formula & symmetry & case & functional & remark & result & observed \\
\hline
PdAl & P213 & Ni substituting for Al, 1 in 16 & r²SCAN & - & lattice constant a 4.856 Å; mean distance from the doped site to its 7 nearest neighbours 2.639 Å; change in volume per atom -0.534 % & - \\
Rh3Zn2Sb & P-3m1 & (11-20) surface, 6.5 Å film & SCAN+rVV10 & doubtful: it includes the strain energy of another functional's geometry & surface energy 1.58 J/m2 & - \\
moganite (SiO2) & - & Li incorporated on the Si sublattice (site 2 of 2), 1 of 18 replaced & DD-RSH-CAM & doubtful & theoretical widest gap near the Fermi level 4.484 eV & undoped SiO2 (phase not stated): band gap = 9.1 eV (298 K) \\
Ag2HfCl6 & - & Pb substituting for Ag in a sheet, 1 in 8 & HISS & - & largest spin moment on one atom 0.134 μB & - \\
RhAsP & No. 4 & - & GGA-PBEsol & - & formation energy -0.64 eV/atom & - \\
Nb10Mo & No. 12 & - & GGA-PBEsol & without LO-TO splitting & highest zone-center phonon frequency 222 cm-1 & - \\
antifluorite Mg2C & - & Pb incorporated on the Mg sublattice, 1 of 32 replaced & N12 & - & theoretical widest gap near the Fermi level 0.270 eV; theoretical gap between filled and empty levels 0.000 eV & - \\
Ti4IrCo & No. 123 & - & r²SCAN & - & volume 14.9 Å³/atom & - \\
melilite-type Sr2MnGe2O7 & - & - & HSE & - & theoretical widest gap near the Fermi level 3.222 eV; theoretical gap between filled and empty levels 3.222 eV; largest spin moment on one atom 4.255 μB & band gap = 3.5 eV (powder, diffuse reflectance), ordered moment = 3.99 μB (for Mn, 2.5 K, neutron powder diffraction) \\
MgSc2In & Pmmm & - & vdW-DF-cx & - & theoretical band gap 0.00 eV & - \\
SnGeIn4Se8 & No. 160 & neutral Se monovacancy (next to 3 In and 1 Sn), 28-atom supercell, referenced to the pure elements & GGA-PBEsol & - & formation energy 0.78 eV & - \\
LaBi2Sb2 & No. 63 & (001)-oriented surface, t_film = 7.1 Å & GGA-PBEsol & - & surface energy 0.56 J/m2 & - \\
Cu4Ag4Al & No. 8 & - & r²SCAN & - & volume 14.5 Å³/atom & - \\
TiMo3 & Cmmm & (010) surface, 9.0 Å film & HSEsol & doubtful & density of states within about 0.2 eV of the Fermi level 0.811 states/eV per atom & - \\
Mg3Y2Cu & No. 166 & Co incorporated on the Cu sublattice, 1 of 4 replaced & PBEsol+DMFT & - & largest lasting moment of a d shell in the paramagnet 0.432 μB; largest instantaneous moment of a d shell 1.486 μB & - \\
Mg2Rh5CoB2 & P4/mbm & - & r2SCAN+rVV10 & - & density of states within about 0.4 eV of the Fermi level 0.404 states/eV per atom; spin polarisation near the Fermi level -22.14 %; largest spin moment on one atom 2.319 μB & - \\
HfTi2Ga2 & No. 127 & (100)-oriented surface, t_film = 7.2 Å & rev-vdW-DF2 & - & work function 4.16 eV & - \\
Sc4PdNi2Cu & R-3m & - & AM05 & - & density of states within about 0.4 eV of the Fermi level 0.736 states/eV per atom & - \\
Mg2Pd4Sn3 & - & (001)-oriented slab, ~9 Å thick ({0001} of the parent hexagonal lattice), outermost Sn replaced by Ga & HSE & - & theoretical band gap 0.00 eV & - \\
CoCu & No. 156 & Ni incorporated on the Cu sublattice (site 4 of 4), 25% Ni substitution & PBEsol+DMFT & - & largest lasting moment of a d shell in the paramagnet 0.844 μB; largest instantaneous moment of a d shell 1.630 μB & - \\
TaW4S8Se2 & Cm & - & rVV10 & - & density of states within about 0.4 eV of the Fermi level 0.257 states/eV per atom & - \\
Hf3Co2Au3 & No. 189 & - & PET-OMat-S (machine-learned potential) & - & formation energy -0.54 eV/atom & - \\
Rh6Mg4InGa & No. 139 & - & r²SCAN & - & density of states within about 0.4 eV of the Fermi level 0.411 states/eV per atom; energy of mixing from Rh3Mg2In and Rh3Mg2Ga in the P4/mmm structure 17.54 meV/atom & - \\
HfZn3Al3 & R-3m & - & r²SCAN & - & density 6.046 g/cm³; mean distance to the nearest neighbour 2.785 Å; lattice constant a 5.571 Å; lattice constant c 13.97 Å; mean distance from Al to its 10 nearest neighbours 2.803 Å & - \\